{"compound": "PtZnPb2O6", "space_group": "R3", "system": "R3 order with 47% unlike pairs", "method": "HSE06 hybrid DFT", "calculated band-gap energy [eV]": 0.0}
{"compound": "C8H8Cl4", "space_group": "P21/c", "method": "rVV10", "remark": "doubtful", "electron band mass [mₑ]": 1.57}
{"compound": "PtCu15", "space_group": "P-6m2", "method": "r2SCAN meta-GGA", "volume per atom [Å^3/atom]": 12}
{"compound": "Mg2NF", "space_group": "Fd-3m", "method": "HSE06 hybrid DFT", "calculated band-gap energy [eV]": 2.2}
{"compound": "Sc2MnCo3", "space_group": "P-3m1", "method": "mBEEF", "net magnetization [Bohr magnetons per atom]": 0.9}
{"compound": "PtPd2Zn6", "space_group": "C2/m", "system": "-2.25% (001) biaxial strain", "method": "HISS", "calculated band-gap energy [eV]": 0.0}
{"compound": "MnIrCoAl", "space_group": "P4222", "method": "GAM", "remark": "doubtful: it includes the strain energy of another functional's geometry", "formation energy [eV/atom]": -0.4}
{"compound": "Ta4TiCrFe2", "space_group": "P4/mmm", "system": "on the lattice of Ta4TiNbFe2", "method": "DFT (PBEsol)", "net magnetization [Bohr magnetons per atom]": 0.1}
{"compound": "LaCuO3", "space_group": "R-3c", "system": "+2% uniaxial strain along [11-20]", "measured": "unstrained LaCuO3 (R-3c): a = 5.499, c = 13.217 Å (diffraction)", "method": "r2SCAN meta-GGA", "lattice parameter a [Å]": 5.459, "lattice parameter c [Å]": 13.19, "mass per unit volume [g/cm³]": 7.207, "⟨d_NN⟩ [Å]": 2.051, "shortest bond length from La to its first coordination sphere [Å]": 2.454, "distance from lanthanum to the furthest atom in its first coordination sphere [Å]": 2.878}
{"compound": "TaS2", "space_group": "R-3m", "system": "uniaxial [0001] strain of -1%", "method": "rev-vdW-DF2", "density of states within about 0.2 eV of the Fermi energy [states/eV per atom]": 0.507, "strain energy [meV per atom]": 0.424, "applied uniaxial stress (σ > 0 for tension) [GPa]": -0.567}
{"compound": "TiPt2S2Se4", "space_group": "P3m1", "system": "lattice fixed to that of HfPt2S2Se4", "method": "DFT-LDA", "remark": "doubtful: the gap is so narrow that the bands may be crossed or inverted", "calculated band-gap energy [eV]": 0.1}
{"compound": "AlTa3C4", "space_group": "C2/m", "system": "lattice fixed to that of ZrTa3C4", "method": "DFT (PBEsol)", "density of states within about 0.2 eV of the Fermi energy [states/eV per atom]": 0.262}